DFT results

Formula & Space group & Case & Method & Result & measured \\
\hline
Ca3Ga3TaSi2O14 & P321 & - & BEEF-vdW & formation energy -2.7 eV/atom & - \\
antifluorite K2Se & - & - & r²SCAN & formation energy -1.3 eV/atom & formation enthalpy = -373 kJ/mol (CaF2 structure (C1), 298 K) \\
Pb4Ga4GeS12 & P-42_1c, tetragonal & - & SCAN & theoretical least direct gap 2.69 eV & band gap = 2.35 eV (optical spectrum) \\
Cs2CO3 & P21/c & - & r2SCAN+D4 & lattice constant a 6.085 Å; lattice constant b 10.094 Å; lattice constant c 8.224 Å; cell angle β 97.38 degrees & - \\
alpha-Mg2SiO4 & - & - & B3LYP & theoretical band gap 7.0 eV & band gap = 8.4 eV (forsterite, single crystal) \\
HoPO4 & I41/amd & - & revPBE, Reuss's bound, as under hydrostatic pressure & bulk modulus 118 GPa & bulk modulus = 152 GPa (zircon, single crystal, 300 K, high-pressure single-crystal XRD) \\
TaCl5 & C2/m & - & r²SCAN & formation energy -1.6 eV/atom & formation enthalpy = -860.4 kJ/mol, or -1.486 eV/atom (298 K) \\
Ag5IO6 & R-3c & on the r2SCAN structure & LC-ωPBE & theoretical band gap 6.3 eV & band gap = 1.4 eV (optical) \\
sulvanite-type Cu3NbSe4 & - & geometry: r2SCAN & HISS & theoretical band gap 2.5 eV & band gap = 2.17 eV (powder, diffuse reflectance edge) \\
β-SiC & - & - & BEEF-vdW & longitudinal speed of sound 12.1 km/s; transverse speed of sound 7.74 km/s; Debye temperature 1148 K & longitudinal speed of sound = 11.2 km/s (cubic), Debye temperature = 1200 K (3C, quoted as acoustic-phonon Debye temperature, approximate); SiC (phase not stated): transverse speed of sound = 7.54 km/s (ceramic, armour-grade tile, density 3.152 g/cm3, ultrasonic) \\
Pd2Ga & Pnma, orthorhombic & - & PBEsol & formation energy -0.7 eV/atom & formation enthalpy = -193.2 kJ/mol (powder, direct synthesis calorimetry) \\
Bi3O4Cl & C2/c, monoclinic & - & SCAN & lattice constant a 19.254 Å; lattice constant b 5.686 Å; lattice constant c 5.706 Å; cell angle β 106.00 degrees & - \\
rutile MnF2 & P4_2/mnm, tetragonal & - & r²SCAN & theoretical least direct gap 3.01 eV & band gap = 9.0 eV (rutile) \\
BaZnF4 & Cmc2_1, orthorhombic & - & PBEsol & formation energy -3.1 eV/atom & - \\
cubic perovskite BaIrO3 & - & - & PBE & longitudinal speed of sound 5.09 km/s; transverse speed of sound 2.54 km/s; Debye temperature 357 K & BaIrO3 (3C): Debye temperature = 335 K (calorimetric, low-temperature specific heat) \\
marcasite-type RuSb2 & Pnnm & - & HSE06 & lattice constant a 5.938 Å; lattice constant c 3.180 Å & a = 5.951, b = 6.674, c = 3.179 Å (diffraction, on the paper's own axes) \\